Simulation summary

Crystal, Symmetry, Theory, Remark, Net moment [μB per atom], lab value
EuSb₂Zn₂, #164, r2SCAN+rVV10, the magnetic order is undecided, 1.40, "saturation moment per atom = 1.318 μB (trigonal, single crystal, in a saturating field, 1.72 K, SQUID magnetisation)"
Ba₂₄Mo₇NiO₄₈, #1, r2SCAN, the magnetic order is undecided, 0.03, -